First-principles data

- Sr<sub>2</sub>ZnSn<sub>2</sub>OS<sub>6</sub> [P-42<sub>1</sub>m], r2SCAN-optimized structure: G0W0 from r²SCAN calculated E<sub>gap</sub> 3.81 eV [measured: band gap 3.52 eV (tetragonal)]
- gold (Au) [Fm-3m]: r²SCAN+D3 cell length a 4.099 Å [measured: a = 4.08 Å (fcc)]
- TaCl5 [C2/m]: r²SCAN+D3 V/N 26.6 Å3/atom [measured: volume 26.38 Å³/atom (193 K, diffraction)]
- rock-salt lithium bromide [Fm-3m]: HSE06+D3 (remark: without LO-TO splitting) highest-frequency Γ mode without LO–TO splitting 194 cm-1 [measured: LiBr (Fm-3m): highest zone-centre phonon 171 cm⁻¹ (film, 295 K, far-infrared transmission minimum)]
- BiCdO<sub>2</sub>Cl [P2<sub>1</sub>/m]: HSE06, corrected for spin-orbit coupling calculated direct gap E<sub>g</sub>^dir 4.19 eV
- α-tellurium(IV) oxide: HSEsol calculated direct gap E<sub>g</sub>^dir 4.24 eV [measured: smallest direct gap 3.79 eV (alpha-TeO2 (paratellurite), powder, diffuse reflectance spectroscopy)]
- hexagonal lanthanum oxysulphide: HSEsol V/N 19.2 Å3/atom [measured: volume 19.70 Å³/atom (diffraction)]
- α-trizinc diphosphide: PET-OMATPES (a learned potential that was trained on r²SCAN), at its own relaxed structure and not DFT's V/N 18.3 Å3/atom [measured: volume 18.59 Å³/atom (diffraction)]
- spinel cadmium thioindate, r2SCAN+rVV10 optimized structure: DFT (r2SCAN) clamped-ion dielectric permittivity ε(∞) 6.35 [measured: electronic permittivity 6.5]
- cassiterite (tin(IV) oxide): revPBE+D3 calculated E<sub>gap</sub> 0.89 eV [measured: band gap 3.5 eV (rutile)]
- Ca2Fe2O5 [Pnma]: revPBE+D3 local spin moment on Fe 3.49 μ_B [measured: ordered moment 4.5 μB (for Fe, 4.2 K)]
- huntite-type yttrium aluminium borate: r²SCAN0 cell length a 9.233 Å, lattice parameter c 7.184 Å [measured: a = 9.295 Å]